{"compound": "portlandite Ca(OH)2", "method": "DFT-PBE", "formation energy [eV per atom]": -1.9, "experimental value": "formation enthalpy = -985.2 kJ/mol (portlandite, 298.15 K)"}
{"compound": "Dy4GaSbS9", "space_group": "Aea2", "system": "on the r2SCAN structure", "method": "DD-RSH-CAM", "remark": "4f levels left out", "calculated least direct gap [eV]": 3.41, "experimental value": "band gap = 2.58 eV (orthorhombic)"}
{"compound": "NbF5", "space_group": "C2/m", "method": "PBE0", "remark": "it relaxed far from the starting structure", "calculated band gap [eV]": 8.0}
{"compound": "L21 Pd2HfAl", "method": "DFT-r2SCAN", "lattice constant a [Å]": 6.390, "experimental value": "a = 6.373 Å (polycrystal, powder X-ray diffraction)"}
{"compound": "Cr2GaC", "space_group": "P63/mmc", "method": "revPBE+D3", "lattice constant a [Å]": 2.829, "lattice constant c [Å]": 12.395, "experimental value": "a = 2.88, c = 12.61 Å (MAX phase)"}
{"compound": "hexagonal Pr2O3", "method": "HSEsol", "volume [Å³ per atom]": 16, "experimental value": "Pr2O3 (P321): volume = 15.40 Å³/atom (diffraction)"}
{"compound": "hexagonal TaSi2", "method": "rev-vdW-DF2", "net magnetic moment [μB per atom]": 0.0}
{"compound": "HoRh2", "space_group": "Fd-3m", "method": "LAK", "lattice constant a [Å]": 7.586, "experimental value": "a = 7.425 Å (diffraction)"}